Computed values

PBE run on strontium aluminum fluoride (SrAlF5) (C2/c) finished: volume per atom = 15.1 A^3/atom; vs measured: SrAlF5 (P21/c): volume 12.76 Å³/atom (295 K, diffraction)
r2SCAN run on norbergite-type Al3BO6, hydrogen at an interstitial site (H_i) finished: binding energy of a single interstitial H atom = -3.83 eV, relaxation volume Ω_rel of an interstitial hydrogen atom = 3.1 Å^3, net spin moment change of the simulation cell after inserting one hydrogen atom = 1 μ_B
r2SCAN+rVV10 run on NaPd3H2 (P-3m1), (10-10) face (remark: perhaps lowered by a distortion) finished: surface energy = 0.75 J m⁻²
r2SCAN run on Ag3PSe4 (Pmn21) finished: volume per atom = 24.4 A^3/atom